DFT results

Q: What does PBE0@PBE give for Mg2ZnO3 (I4/mmm) (-0.8% uniaxial strain along [100])?
A: The calculated smallest direct gap is 5.782 eV.

Task: estimate the DFT-r2SCAN result for Cr2SbTe (P-6m2) ((0001) plane strained biaxially by +1.2%).
Answer: density of states within about 0.2 eV of the Fermi level 0.295 states/eV per atom, mean Fermi velocity 4.644 10⁵ m/s, spin polarisation near the Fermi level 92.58 %, largest spin moment on one atom 3.682 μB, energy relative to the unstrained cell 2.426 meV/atom and mean in-plane stress, positive in tension 1.460 GPa

Task: estimate the DFT-PBEsol result for Ga2InLuO6 (P-3m1).
Answer: mean electron mass 0.28 electron masses

Q: What does PET-OMAD-S (machine-learned potential) give for MgGePSb (R3m)?
A: The energy of formation is 0.09 eV per atom.

Task: estimate the DFT-r2SCAN result for Al4C2Ge (R3m).
Answer: energy of formation 0.10 eV per atom

Q: What does SCAN give for metallic rhodium (Rh) (Fm-3m)?
A: The bulk modulus is 296 GPa.
When it is measured, the bulk modulus is 270.4 GPa (measurement temperature between 1 and 300 K).

Task: estimate the DFT-r2SCAN result for barium orthoplumbate (Ba2PbO4) (Pbam).
Answer: lattice constant a 6.533 Å, lattice constant b 10.64 Å, lattice constant c 3.605 Å, density 7.232 g/cm³ and mean distance to the nearest neighbour 2.338 Å
When Ba2PbO4 (tetragonal, I4/mmm) is measured, the density is 7.34 g/cm³.

Task: estimate the DFT-PBE result for Pt2In3Ga (P-4m2).
Answer: lattice constant a 4.488 Å, lattice constant c 6.393 Å, density 10.37 g/cm³, mean distance to the nearest neighbour 2.740 Å, shortest distance from Pt to its first shell of neighbours 2.709 Å and longest distance from Pt to its first shell of neighbours 2.802 Å

Q: What does DFT-PBEsol give for FeCo (Amm2) ((100) plane strained biaxially by -1.2%) (remark: doubtful)?
A: The energy relative to the unstrained cell is 4.474 meV/atom.

Q: What does DFT-PBEsol give for wurtzite aluminium antimonide ((10-10) plane strained biaxially by -1.5%)?
A: The volume is 28.7 Å³ per atom.
In experiments on unstrained AlSb (F-43m), the volume is 28.86 Å³/atom (diffraction).

Task: estimate the DFT-PBEsol result for LuYO3 (P3m1).
Answer: lattice constant a 3.594 Å, lattice constant c 5.743 Å, density 8.060 g/cm³, mean distance to the nearest neighbour 2.228 Å and shortest distance from Lu to its first shell of neighbours 2.142 Å

Q: What does MACE-MPA-0 (machine-learned potential) give for hcp zirconium?
A: The volume is 23.5 Å³ per atom.
When it is measured, the volume is 23.28 Å³/atom (diffraction).

Q: What does PBE+D3(BJ) give for ordered SnS0.5Se1.5 (P-3m1) (-1% axial strain in the [1-100] direction)?
A: The volume is 24.7 Å³ per atom.

Q: What does DFT-PBEsol give for Ta5Zr2C7 (C2/m) (-0.8% axial strain in the [001] direction)?
A: The volume is 11.3 Å³ per atom.

Task: estimate the PW91 result for Al2BiLaO6 (R32).
Answer: calculated smallest direct gap 2.865 eV

Task: estimate the DFT-PBEsol result for BaFCl (P4/nmm) ((001) plane strained biaxially by +2.25%).
Answer: lattice constant a 4.438 Å, lattice constant c 6.977 Å, density 4.634 g/cm³, mean distance to the nearest neighbour 2.799 Å, shortest distance from Ba to its first shell of neighbours 2.632 Å and longest distance from Ba to its first shell of neighbours 2.632 Å
In experiments on unstrained BaFCl (tetragonal, P4/nmm), the density is 4.51 g/cm³ (291 K). In experiments on unstrained BaFCl (PbFCl type, P4/nmm), a = 4.394 Å.

Q: What does PET-MAD-S 1.6 (machine-learned potential) give for Hg3Se2 (P-42_1m)?
A: The energy of formation is -0.05 eV per atom.

Task: estimate the DFT-PBE result for GaInAsN (R3m).
Answer: energy of formation 0.21 eV per atom

Task: estimate the DFT-PBEsol result for RhCoRu (P3m1).
Answer: volume 12.5 Å³ per atom

Task: estimate the PBE+D3(BJ) result for ordered AlSe0.5S0.5 (P-6m2).
Answer: volume 22.9 Å³ per atom

Q: What does DFT-r2SCAN give for Cu2ScGaO4 (P-3m1) (remark: doubtful)?
A: The hole mass (harmonic mean over directions) is 1.302 m_e.

Task: estimate the DFT-PBEsol result for Cu2CoTi (P4mm) ((001) plane strained biaxially by +1.5%).
Answer: lattice constant a 3.083 Å, lattice constant c 5.187 Å, density 7.875 g/cm³, mean distance to the nearest neighbour 2.469 Å, shortest distance from Cu to its first shell of neighbours 2.472 Å and longest distance from Cu to its first shell of neighbours 3.083 Å

Task: estimate the HSE06@PBE result for SnZrPb2O6 (Fm-3m).
Answer: calculated smallest direct gap 3.674 eV

Q: What does DFT (LDA) give for ZnPtTi4 (C2/m)?
A: The volume is 15.0 Å³ per atom.

Q: What does DFT-PBEsol give for Ni3Co3FeMn (P-4m2)?
A: The volume is 10.6 Å³ per atom.

Task: estimate the DFT-PBE result for PdNi3 (Cmmm) (under 16 GPa).
Answer: lattice constant a 2.615 Å, lattice constant b 4.233 Å, lattice constant c 8.277 Å, density 10.24 g/cm³, mean distance to the nearest neighbour 2.387 Å and shortest distance from Ni to its first shell of neighbours 2.353 Å

Q: What does MS2 give for titanium orthosilicate (TiSiO4) (Fmmm) (remark: doubtful: it includes the strain energy of another functional's geometry)?
A: The energy of formation is -2.95 eV per atom.

Task: estimate the MACE-MPA-0 (machine-learned potential) result for Re4As6S3 (R3m).
Answer: volume 19.4 Å³ per atom

Q: What does PBEsol+D3(BJ) give for zinc-blende GaP (F-43m) (remark: without LO-TO splitting)?
A: The top optical phonon is 368 cm⁻¹.
Measurements on GaP (F-43m) find a highest zone-centre phonon of 364.8 cm⁻¹ (far-infrared ellipsometry).

Q: What does DFT-PBEsol give for CoRu2 (P6_3/mmc) (remark: doubtful)?
A: The net moment is 0.31 μB per atom.

Task: estimate the DFT-PBE result for HfTaTi2Si4 (Pm).
Answer: density of states within about 0.2 eV of the Fermi level 0.450 states/eV per atom

Task: estimate the DFT-PBE result for AlGa2InO6 (Cm) (+1.6% biaxial strain parallel to (001), zero out-of-plane strain).
Answer: mean electron mass 0.25 electron masses